Calculated properties

formula	symmetry	system	theory	electron-phonon resistivity at 300 K [uOhm cm]	observed
Al	Fm-3m	-1% uniaxial strain along [110]	PBEsol	2	unstrained Al (fcc, Fm-3m): resistivity 2.7 μΩ cm (bulk)
AlRu2Ta3	P4/mmm	-	PBEsol	47	-
purple plague (AuAl2)	Fm-3m	+1% biaxial strain in the (001) plane	PBEsol	6	unstrained AuAl2 (Fm-3m): resistivity 8 μΩ cm
W	Im-3m	-	PBEsol	5	resistivity 5.49 μΩ cm (conductivity)
hexagonal MgB2	-	-1% uniaxial strain along [11-20]	r2SCAN	6	unstrained MgB2 (AlB2 type, P6/mmm): resistivity 8 μΩ cm (273 K)
hcp Re	P63/mmc	+2.4% biaxial strain in the (0001) plane, other dimensions held	PBEsol	21	unstrained Re (P63/mmc): resistivity 19.3 μΩ cm (293 K, handbook value)
hexagonal close-packed Lu	-	+2% biaxial strain in the (0001) plane	PBEsol	37	unstrained Lu (hcp, P63/mmc): resistivity 58.2 μΩ cm (298 K)
Al3Sc	Pm-3m	on the lattice of RhAl3	r2SCAN	3	-